DFT results

## tetragonal Pt4 Ti3 in I4/mmm, [100] axis strained uniaxially by +1.6%
hybrid DFT (HSE06) results
frequency of the lowest Γ-point optical mode (negative values denote imaginary frequencies): 64.32 cm^-1

## TiWPtAl3 in Amm2
AM05 results
near-Fermi-level density of states (DOS, window half-width ≈ 0.2 eV): 0.372 states/eV per atom

## MoWGe2Si2 in Cmmm
DFT (r2SCAN) results
crystallographic density Dx: 9.362 g/cm3
average nearest-neighbor distance ⟨dNN⟩: 2.620 Å
lattice parameter a: 4.624 Å
unit-cell parameter b: 8.002 Å
length of lattice vector c: 4.614 Å
Mo-site bond length averaged over the 10 nearest neighbours: 2.665 Å

## CsLi2Sb in R-3m
DFT (PBEsol) results
electron band mass: 0.22 m₀

## tetragonal Al1 Lu1 O1 Y2 in P4/mmm, at a pressure of 15 GPa
PBEsol+SOC results
near-Fermi-level density of states (DOS, window half-width ≈ 0.2 eV): 0.484 states/eV per atom

## tetragonal Be2 Mg2 Se1 Te3 in P-4m2
MACE-MPA-0+D3(BJ) (machine-learned potential) results
volume per atom: 25.5 Å3/atom

## orthorhombic Cd2 Co4 In1 Mn1 in Pmmm, same cell size and shape as MnCo₄Al₂In
DFT (r2SCAN) results
remark: doubtful; without LO-TO splitting
maximum zone-center phonon frequency (no LO-TO splitting): 325 cm^-1

## tetragonal Ca1 O8 Sr1 W2 in I-4
DD-r²SCANH results
computed Eg: 7.29 eV

## monoclinic Hf1 Mn1 Ti4 in C2/m
hybrid DFT (HSE06) results
near-Fermi-level density of states (DOS, window half-width ≈ 0.2 eV): 0.453 states/eV per atom
arithmetic mean of the Voigt and Reuss shear moduli: 81.72 GPa
Hill Young's modulus EH: 204.0 GPa
VRH Poisson's ratio: 0.248
longitudinal sound speed in the polycrystalline material: 5.875 km/s
S-wave velocity of the polycrystalline material: 3.400 km/s

## monoclinic S1 Se1 Zr1 in P2₁/m
GW (G0W0@PBE) results
computed Eg: 1.34 eV
measured: S1 Se1 Zr1 (alloy, P-3m1): band gap 1.32 eV (optical absorption)

## monoclinic Ga2 In2 S1 Se3 in Pm
r²SCAN+D3(BJ) results
computed Eg: 1.12 eV

## YWN3 in Ama2
evGW0@PBEsol results
computed Eg: 2.54 eV

## rhombohedral Ag2 Br6 Ru1 in R-3
DFT (r2SCAN) results
remark: doubtful: it includes the strain energy of another functional's geometry
ΔEf: -0.54 eV atom⁻¹

## monoclinic Ni1 S3 Si1 in C2/m
r²SCAN+rVV10 results
ΔEf: -0.69 eV atom⁻¹

## cubic Ca6 S6 Se2 Sn1 in Fm-3m
HISS+SOC results
electron band mass: 0.38 m₀

## hexagonal P1 Si2 Ti6 in P-62m, same cell size and shape as Ti₆Ga₂P
DFT (r2SCAN) results
near-Fermi-level density of states (DOS, window half-width ≈ 0.2 eV): 0.453 states/eV per atom

## tetragonal Al2 Au1 Cu1 Se4 in I-4, [100]–[001] shear strain: +2.25%
r²SCAN0 results
computed Eg (direct): 2.657 eV

## monoclinic Al1 Ga1 Sb2 in C2/m
DFT (r2SCAN) results
Sb-site bond length averaged over the 4 nearest neighbours: 2.719 Å

## rhombohedral Cd5 S1 Te4 in R3m, [1-100] axis strained uniaxially by -0.8%
DFT (r2SCAN) results
volume per atom: 33.1 Å3/atom

## cubic Cd1 O6 Ra2 Se1 in Fm-3m
PET-MAD-S 1.6 (machine-learned potential) results
longitudinal sound speed in the polycrystalline material: 4.771 km/s
S-wave velocity of the polycrystalline material: 2.734 km/s
elastic-constant Debye temperature TD: 372.4 K

## trigonal Al3 Ga1 P3 Sb1 in P3m1
DFT (r2SCAN) results
volume per atom: 22.5 Å3/atom

## monoclinic Ag1 Al2 I1 S3 in Cm
PET-MAD-S 1.6 (machine-learned potential) results
frequency of the lowest Γ-point optical mode (negative values denote imaginary frequencies): 32.22 cm^-1

## trigonal Mo4 Nb1 Zr1 in P-3m1
PET-OMat-S (machine-learned potential) results
elastic constant C44: 79.46 GPa
VRH Poisson's ratio: 0.357
longitudinal sound speed in the polycrystalline material: 5.505 km/s
S-wave velocity of the polycrystalline material: 2.595 km/s
elastic-constant Debye temperature TD: 338.2 K

## monoclinic N1 Y5 in C2/m
vdW-DF3-opt2 results
volume per atom: 25.8 Å3/atom